Simulation summary

[PET-OMat-S (machine-learned potential)] zinc-blende indium(III) arsenide [No. 216] (remark: without LO-TO splitting): highest-frequency Γ mode without LO–TO splitting = 199 cm^-1 [lab value: highest zone-centre phonon 221.8 cm⁻¹ (polycrystal, 295 K, micro-Raman)]
[PBEsol] rock-salt silver(I) bromide [No. 225] (remark: without LO-TO splitting): highest-frequency Γ mode without LO–TO splitting = 87 cm^-1 [lab value: highest zone-centre phonon 85 cm⁻¹ (25 K, far-infrared reflection)]
[SevenNet-l3i5 (machine-learned potential)] Fe6PtGe [No. 123] (remark: doubtful: it relaxed to a cell whose proportions differ from the given one's by over 8%; without LO-TO splitting): highest-frequency Γ mode without LO–TO splitting = 229 cm^-1
[Stillinger-Weber (force field)] ZnSe (zinc(II) selenide) [No. 216], fixed ZnS cell (remark: without LO-TO splitting): highest-frequency Γ mode without LO–TO splitting = 382 cm^-1 [lab value: unstrained ZnSe (zinc blende, F-43m): highest zone-centre phonon 205 cm⁻¹ (powder, 300 K, Raman scattering)]